Calculated properties

gamma-MgH2 in Pbcn was studied in r²SCANh, where its formation energy equals -0.27 eV/atom. When MgH2 (P42/mnm) is measured, the formation enthalpy is -76.1 kJ/mol.

Within r²SCAN, GdPdPt3 in C2 is found to have a largest atomic moment of 7.04 μB, a magnetisation of 0.30 T and a size of the spin polarisation at Fermi level of 1 %.

Within r²SCAN+rVV10, trigonal Ca2 H2 O3 in P-3m1 is found to have a volume of 11.7 Å³/atom.

tetragonal ordered CuGa0.5Al0.5S2 in P-4m2 was studied in r²SCAN, where its net magnetic moment equals 0.00 μB/atom.

Within r²SCAN, alpha-magnesium antimonide is found to have a shear modulus of 19 GPa and a Young's modulus of 51 GPa. In experiments on it, the shear modulus is 15.7 GPa (resonant ultrasound spectroscopy) and the Young's modulus is 41 GPa (approximate value).

hexagonal C3 Mo2 P1 Ti2 in P6_3/mmc was studied in r²SCAN, where its density equals 6.57 g/cm³, its cohesive energy equals 6.52 eV/atom and its states at Fermi level equals 0.22 per eV per atom.

monoclinic Nd3(OH)9·4H2O in Pm was studied in r²SCAN+rVV10 (remark: 4f moments left out), where its net magnetic moment equals 0.00 μB/atom.

monoclinic Be2 H5 K1 in C2 was studied in HSE06, where its calculated least direct gap equals 6.62 eV.

AgLuTe2 in P-3m1 was studied in r²SCAN+rVV10, where its calculated band gap equals 0.88 eV.

BaPbTi2O6 in P4mm was studied in r²SCAN, where its formation energy equals -2.97 eV/atom.

rhombohedral Eu2 Na1 O6 Sb1 in R3 was studied in r²SCAN, where its volume equals 13.8 Å³/atom.

Within PBE linear response, tetragonal Ga1 Mn1 Pt2 in I4/mmm (transition: Curie) is found to have a Curie-Weiss temperature by linear response of 506 K and a magnon bandwidth by linear response of 109 meV.

tetragonal sodium manganese dioxide (NaMnO2) in I4_1/a was studied in r²SCAN, where its calculated band gap equals 1.25 eV.

tetragonal strontium titanium oxide was studied in r²SCAN, where its volume equals 11.9 Å³/atom. Experimentally, SrTiO3 (I4/mcm) has a volume of 11.84 Å³/atom (diffraction).

Within HSE06, tetragonal Ba1 O5 Pd1 Y2 in P4/mbm is found to have a calculated band gap of 3.90 eV.

Within PBE, Na2IrSi3 in P63/mmc is found to have a volume of 16.1 Å³/atom.

rhombohedral thallous hydroxide (TlOH) in R3m was studied in rev-vdW-DF2, where its volume equals 18.7 Å³/atom.

Within r²SCAN, tetragonal Fe4 Mn4 N1 in I4/mmm is found to have a density of 6.89 g/cm³, an energy above competing phases of 207 meV/atom, a cohesive energy of 4.01 eV/atom and a states at Fermi level of 0.35 per eV per atom.

Within r²SCANh, NaSbTe2 in R-3m is found to have a volume of 31.6 Å³/atom.

Within LDA, alpha-NaFeO2-type SrHfN2 (compare: structure) is found to have a volume in LDA of 13.63 Å³ per atom and a formation energy in LDA of -1.711 eV per atom.

Within r²SCAN+rVV10, monoclinic Cl2 F2 Th1 in C2/m is found to have a formation energy of -3.52 eV/atom.

rhombohedral FeF3 in R-3c was studied in PBE+U, where its largest atomic moment equals 4.00 μB, its magnetisation equals 0.00 T and its lead of parallel spins over the best other order equals -174 meV per magnetic atom. Measurements on it find an ordered moment of 4.45 μB (rhombohedral, for Fe, neutron diffraction) and a saturation magnetisation of 0.004 T (300 K, weak ferromagnetic moment).

Within r²SCAN, CaF2-type platinum dialuminide is found to have a volume of 17.1 Å³/atom. Experimentally, it has a volume of 17.20 Å³/atom (diffraction).

GeHCl3 in Pnma was studied in HSE06, where its calculated least direct gap equals 6.37 eV.